Simulation summary

r2SCAN meta-GGA predicts that HfCoCuGa [F-43m] has a largest sphere-integrated spin magnetisation of 1.41 μ_B.

r²SCAN+rVV10 predicts that RbNaRhCl₆ [P312] has a largest sphere-integrated spin magnetisation of 0.59 μ_B.

r2SCAN meta-GGA predicts that Ti₆FeIr [I4/mmm] has a largest sphere-integrated spin magnetisation of 1.77 μ_B.

r²SCAN+U+rVV10 gives FeC₂O₄·2H₂O [C2/c] a largest sphere-integrated spin magnetisation of 3.49 μ_B.

r²SCAN+U+rVV10 gives Ni(NO3)2·6H2O [P-1] a largest sphere-integrated spin magnetisation of 1.73 μ_B.

r2SCAN meta-GGA predicts that YMnIn5 [P4/mmm] has a largest sphere-integrated spin magnetisation of 3.65 μ_B.

r²SCAN+U gives Fe₃OF₅ [P2₁] a largest sphere-integrated spin magnetisation of 3.82 μ_B and an energy by which the best altermagnetic configuration is favored over the best non-altermagnetic one of -3.6 meV per magnetic atom.

r2SCAN meta-GGA predicts that Mn₂Ni₃Si [P6₃/mmc] has a largest sphere-integrated spin magnetisation of 3.88 μ_B and an energy by which the best altermagnetic configuration is favored over the best non-altermagnetic one of -75 meV per magnetic atom.

r2SCAN meta-GGA gives NiRh₆Al₅ [Cmmm] a largest sphere-integrated spin magnetisation of 1.06 μ_B.

r²SCAN+U predicts that Ca₂ZnFeSi₄O₁₂ [C2] has a largest sphere-integrated spin magnetisation of 3.48 μ_B.

r²SCAN+rVV10 gives CrAsS₃ [Pnma] a largest sphere-integrated spin magnetisation of 2.62 μ_B and an energy by which the best altermagnetic configuration is favored over the best non-altermagnetic one of -2.1 meV per magnetic atom.

r2SCAN meta-GGA gives MnCoPt₂ [P4/mmm] a largest sphere-integrated spin magnetisation of 3.94 μ_B.

r²SCAN+U predicts that TaMoO4 [Cmmm] has a largest sphere-integrated spin magnetisation of 1.72 μ_B.

r2SCAN meta-GGA gives NiRh2Ir [Pmmm] a largest sphere-integrated spin magnetisation of 0.73 μ_B.

When CuFe2S3 (Pnma) is measured, the ordered moment is 3.2 μB (orthorhombic cubanite, single crystal, for Fe, neutron diffraction). r2SCAN meta-GGA predicts that cubanite (CuFe2S3) [Pnma] has a largest sphere-integrated spin magnetisation of 3.24 μ_B, a splitting between spin-up and spin-down bands averaged over the top 1 eV of filled states of 0.019 eV, a mean spin splitting ⟨ΔE_s⟩ of the empty bands (lowest 1 eV) of 0.017 eV and an energy by which the best altermagnetic configuration is favored over the best non-altermagnetic one of 90 meV per magnetic atom.

r²SCAN+U predicts that K₂Mn₃V₂O₈(OH)₂ [C2/m] has a largest sphere-integrated spin magnetisation of 4.18 μ_B.

r²SCAN+U gives CuNi(SO₄)₂ [P2₁/c] a largest sphere-integrated spin magnetisation of 1.73 μ_B, a splitting between spin-up and spin-down bands averaged over the top 1 eV of filled states of 0.028 eV, a mean spin splitting ⟨ΔE_s⟩ of the empty bands (lowest 1 eV) of 0.002 eV and an energy by which the best altermagnetic configuration is favored over the best non-altermagnetic one of 2.2 meV per magnetic atom.

r2SCAN meta-GGA predicts that Ag₂OF₂ [C2/m] has a largest sphere-integrated spin magnetisation of 0.49 μ_B.

r2SCAN meta-GGA gives ZrCoZn₂ [Cmcm] a largest sphere-integrated spin magnetisation of 1.03 μ_B.

r2SCAN meta-GGA gives Y₂MnNi₃As₄ [P4̄m2] a largest sphere-integrated spin magnetisation of 3.52 μ_B.

r2SCAN meta-GGA gives YbMn₂ [Ama2] a largest sphere-integrated spin magnetisation of 3.97 μ_B and an energy by which the best altermagnetic configuration is favored over the best non-altermagnetic one of -58 meV per magnetic atom.

r2SCAN meta-GGA gives Fe₃IrSi₄ [R3] a largest sphere-integrated spin magnetisation of 1.62 μ_B.

r2SCAN meta-GGA predicts that NaRhF₅ [C2/c] has a largest sphere-integrated spin magnetisation of 0.56 μ_B, a splitting between spin-up and spin-down bands averaged over the top 1 eV of filled states of 0.019 eV, a mean spin splitting ⟨ΔE_s⟩ of the empty bands (lowest 1 eV) of 0.024 eV and an energy by which the best altermagnetic configuration is favored over the best non-altermagnetic one of -0.2 meV per magnetic atom.

r2SCAN meta-GGA gives AlTi₂V₂S₈ [Imm2] a largest sphere-integrated spin magnetisation of 1.75 μ_B and an energy by which the best altermagnetic configuration is favored over the best non-altermagnetic one of -146 meV per magnetic atom.